With DFT (r2SCAN), we obtain for a random alloy of Cu2Cd0.083Mg0.917SiSe4 in Pmn21 a volume per atom of 22 Å³ per atom.
With DFT (r2SCAN), we obtain for AgCuHgSiS4 in No. 82 a volume per atom of 21 Å³ per atom.
With DFT (r2SCAN), we obtain for barium bismuth niobate (BaBi2Nb2O9) in No. 139 a volume per atom of 14 Å³ per atom.
Calculations on CaTiF5 in C2/c with r2SCAN+U yield a volume per atom of 15 Å³ per atom. In experiments on it, the volume is 14.94 Å³/atom (293 K, diffraction).
Calculations on GdOI in No. 129 with r2SCAN+rVV10 yield a volume per atom of 24 Å³ per atom.
With DFT (r2SCAN), we obtain for Ti2TlC MAX phase a volume per atom of 15 Å³ per atom.
With DFT (r2SCAN), we obtain for TiCuGe2 in No. 129 a volume per atom of 15 Å³ per atom.
Calculations on a random alloy of PtSe0.486S1.514 in P-3m1 with r2SCAN+rVV10 yield a volume per atom of 19 Å³ per atom.
Calculations on LiI·H2O in Pmma with r2SCAN+rVV10 yield a volume per atom of 15 Å³ per atom.
Calculations on a random solid solution of Co21Ga1.5Cr0.5B6 in No. 225 with DFT (r2SCAN) yield a volume per atom of 10 Å³ per atom.
With DFT (r2SCAN), we obtain for a random solid solution of LaPd1.5Cu0.5Si2 in No. 139 a volume per atom of 18 Å³ per atom.
Calculations on Ta3Mo3N4 in No. 99 with DFT (r2SCAN) yield a volume per atom of 12 Å³ per atom.
Calculations on a random alloy of Bi1.5Sb0.5S3 in Pnma with r2SCAN+rVV10 yield a volume per atom of 25 Å³ per atom.
With r2SCAN+U+rVV10, we obtain for NaV3Br8 in R-3m a volume per atom of 26 Å³ per atom.
With DFT (r2SCAN), we obtain for CaV4O10 in No. 25 a volume per atom of 13 Å³ per atom.
Calculations on a random solid solution of As0.125Ga1.875O3 in No. 12 with DFT (r2SCAN) yield a volume per atom of 11 Å³ per atom.